Calculated properties

According to PBEsol, orthorhombic In2O8TaV [Amm2] (+2.4% [010] uniaxial strain) has an a-axis lattice constant of 6.607 angstrom, a unit-cell edge length b of 6.043 angstrom, a lattice parameter c of 8.531 angstrom, a density ρ of 5.747 g cm⁻³, a mean nearest-neighbour (NN) spacing of 1.834 angstrom and a min. Ta–1NN distance of 1.808 angstrom.
At the PBE level, trigonal C3Hf5N3Nb [P3m1] (+0.5% equibiaxial strain in (0001)) shows an a-axis lattice constant of 3.249 angstrom, a lattice parameter c of 15.77 angstrom, a density ρ of 12.25 g cm⁻³, a mean nearest-neighbour (NN) spacing of 2.280 angstrom, a min. N–1NN distance of 2.281 angstrom and a longest N bond length in the first coordination shell of 2.321 angstrom.
At the PBE level, Sn2Si3C5 [Cm] (+2.4% uniaxial strain along [010]) shows an a-axis lattice constant of 10.87 angstrom, a unit-cell edge length b of 3.363 angstrom, a lattice parameter c of 8.076 angstrom, a density ρ of 4.944 g cm⁻³, a mean nearest-neighbour (NN) spacing of 1.958 angstrom and a min. C–1NN distance of 1.875 angstrom.
According to PBE+D3(BJ), rhombohedral AlAuBrP [R3m] has an a-axis lattice constant of 3.734 angstrom, a lattice parameter c of 19.99 angstrom, a density ρ of 6.907 g cm⁻³ and a mean nearest-neighbour (NN) spacing of 2.551 angstrom.
According to PBE+U, rhombohedral F12K4MnNi3 [R-3m] has an a-axis lattice constant of 5.892 angstrom and a lattice parameter c of 29.63 angstrom.
At the PBE level, monoclinic Co2RhRu [Cm] (+2% equibiaxial strain in (010)) shows an a-axis lattice constant of 9.665 angstrom, a unit-cell edge length b of 2.612 angstrom, a lattice parameter c of 4.573 angstrom, a density ρ of 10.48 g cm⁻³, a mean nearest-neighbour (NN) spacing of 2.581 angstrom and a min. Co–1NN distance of 2.559 angstrom.
According to PBEsol, ZrS2 [Pca21] (-1.5% uniaxial strain along [100]) has an a-axis lattice constant of 6.280 angstrom, a unit-cell edge length b of 6.049 angstrom, a lattice parameter c of 6.114 angstrom, a density ρ of 4.442 g cm⁻³, a mean nearest-neighbour (NN) spacing of 2.506 angstrom and a min. Zr–1NN distance of 2.455 angstrom. In the lab, unstrained ZrS2 (C6 (CdI2 type), P-3m1) shows a density of 3.87 g/cm³ (298 K).
According to PBEsol, orthorhombic CrMoO6 [Amm2] (+1.2% equibiaxial strain in (001)) has an a-axis lattice constant of 6.971 angstrom, a unit-cell edge length b of 5.732 angstrom, a lattice parameter c of 5.561 angstrom, a density ρ of 3.646 g cm⁻³, a mean nearest-neighbour (NN) spacing of 1.688 angstrom and a min. Cr–1NN distance of 1.581 angstrom.
According to LDA, rhombohedral Ni3PtSi4 [R3] (P = 12 GPa) has an a-axis lattice constant of 6.368 angstrom, a lattice parameter c of 7.679 angstrom, a density ρ of 8.931 g cm⁻³, a mean nearest-neighbour (NN) spacing of 2.309 angstrom, a min. Ni–1NN distance of 2.287 angstrom and a longest Ni bond length in the first coordination shell of 2.879 angstrom.
According to PBEsol, trigonal CoRhRu [P3m1] has an a-axis lattice constant of 2.623 angstrom, a lattice parameter c of 6.304 angstrom, a density ρ of 11.62 g cm⁻³ and a mean nearest-neighbour (NN) spacing of 2.537 angstrom.
According to PBE+U, monoclinic O8PbV4 [C2/m] has an a-axis lattice constant of 10.56 angstrom, a unit-cell edge length b of 5.928 angstrom, a lattice parameter c of 7.010 angstrom and an angle between the a and c axes of the conventional cell of 120.2 °.
At the LDA level, KNO3 phase IV [Pnma] shows an a-axis lattice constant of 5.877 angstrom, a unit-cell edge length b of 5.284 angstrom, a lattice parameter c of 8.968 angstrom, a density ρ of 2.411 g cm⁻³, a mean nearest-neighbour (NN) spacing of 1.544 angstrom and a shortest interatomic distance involving K of 2.697 angstrom. In experiments on it, a = 6.431 Å (on the paper's own axes) and the density is 2.109 g/cm³ (specific gravity).